At the DFT-PBE level, the (10-10) surface of wurtzite CuCl [P63mc] (6.6 Å film) (remark: doubtful: the cells may differ in a second way, such as a distortion that only some of them made, so their differences needn't come from the stated change) shows a CBM depth below vacuum of 4.0 eV. Experiment gives TaNO (P21/c) a volume of 10.76 Å³/atom (diffraction). At the PET-OMat-S (machine-learned potential) level, beta-TaNO shows a V/N of 11 A^3/atom.